As measured, Cu (Fm-3m) has a volume of 11.49 Å³/atom (180 K, diffraction). With r2SCAN, we obtain for face-centered cubic Cu a mean atomic volume of 11 Å³ per atom.